Simulation summary

ordered Ga0.5In0.5As0.5Sb0.5 (R3m, rhombohedral)
functional: DFT (PBE)
volume: 30 Å³ per atom

hexagonal potassium antimonide, at 3 GPa
functional: PET-OMAD-S (machine-learned potential)
volume: 35 Å³ per atom
experiment: K3Sb (P63/mmc) at ambient pressure: volume 42.02 Å³/atom (diffraction)

CsCl-type SiRu
functional: rev-vdW-DF2
volume: 13 Å³ per atom

RhCuAl (P3m1, trigonal)
functional: PET-OMat-S (machine-learned potential)
volume: 14 Å³ per atom

Ga6AlAs6Sb (Cm, monoclinic)
functional: PET-OMat-S (machine-learned potential)
volume: 25 Å³ per atom

Au2PbSnO4 (P-3m1)
functional: DFT (PBE)
volume: 18 Å³ per atom

delta-titanium hydride
functional: DFT (PBEsol)
volume: 7 Å³ per atom
experiment: volume 7.25 Å³/atom (diffraction)

BaGa2Al2 (Imm2, orthorhombic)
functional: MACE-MPA-0 (machine-learned potential)
volume: 23 Å³ per atom

LaPbAlNbO6 (F-43m, cubic)
functional: DFT (PBE)
volume: 12 Å³ per atom

ReZn (Pm-3m, cubic)
functional: DFT (PBE)
volume: 14 Å³ per atom

post-perovskite gallium oxide
functional: DFT (PBEsol)
volume: 9 Å³ per atom
experiment: Ga2O3 (C2/m): volume 10.44 Å³/atom (273 K, diffraction)

V2Cl (C222, orthorhombic)
functional: DFT (r2SCAN)
volume: 15 Å³ per atom

TaAs (P63/mmc)
functional: PET-OMat-S (machine-learned potential)
volume: 18 Å³ per atom

TiPt2NiSi4 (Pm, monoclinic)
functional: PET-OMat-S (machine-learned potential)
volume: 15 Å³ per atom

ordered Cd0.5Zn0.5Te (P-4m2, tetragonal)
functional: PBE+D4
volume: 32 Å³ per atom

w-boron nitride (P63mc, hexagonal)
functional: DFT (PBE)
volume: 6 Å³ per atom
experiment: BN (F-43m): volume 5.91 Å³/atom (diffraction)

FeBN2 (P-3m1, trigonal)
functional: DFT (LDA)
volume: 10 Å³ per atom

Ti4Nb4C5 (Cm)
functional: PET-OMat-S (machine-learned potential)
volume: 13 Å³ per atom

Mo2RhCoAl4 (R-3m), at 12 GPa
functional: CHGNet 0.3.0 (machine-learned potential)
volume: 13 Å³ per atom

TiCrC (R3m, rhombohedral)
functional: DFT (PBEsol)
volume: 11 Å³ per atom

CaCoNiP2 (I-4m2, tetragonal)
functional: MACE-MPA-0 (machine-learned potential)
volume: 14 Å³ per atom

ordered Mg0.6Cd0.2Hg0.2S0.2Se0.8 (Pm, monoclinic), +2.4% biaxial strain in the (001) plane
functional: DFT (PBEsol)
volume: 27 Å³ per atom

CSi7 (Amm2), +1.2% biaxial strain in the (100) plane
functional: DFT (LDA)
volume: 17 Å³ per atom

SiO2 (Pna21)
functional: non-SCC DFTB (tight binding)
volume: 14 Å³ per atom
experiment: SiO2 (P3221): volume 12.56 Å³/atom (298 K, diffraction)

BaTiGe (P4/nmm, tetragonal), +0.8% biaxial strain in the (001) plane
functional: DFT (PBE)
volume: 33 Å³ per atom

InAl2Sb3 (P3m1, trigonal), at 1.5 GPa
functional: MACE-MPA-0+D3(BJ) (machine-learned potential)
volume: 30 Å³ per atom

InGaNAs (Pm, monoclinic), -0.5% uniaxial strain along [010]
functional: DFT (PBEsol)
volume: 19 Å³ per atom

CoNi3Ge2Si2 (Pm, monoclinic)
functional: DFT (r2SCAN)
volume: 12 Å³ per atom

GaAg (Pm-3m, cubic)
functional: DFT (LDA)
volume: 16 Å³ per atom
experiment: volume 15.94 Å³/atom (diffraction)

hcp Ag (P63/mmc), -3.6% biaxial strain in the (0001) plane
functional: DFT (PBE)
volume: 17 Å³ per atom
experiment: unstrained Ag (P63/mmc): volume 17.81 Å³/atom (diffraction)

Sc2O2Se (I4/mmm, tetragonal), at 15 GPa
functional: rev-vdW-DF2
volume: 13 Å³ per atom

In6As3SbP2 (P31m, trigonal), -3% uniaxial strain along [0001]
functional: DFT (PBEsol)
volume: 28 Å³ per atom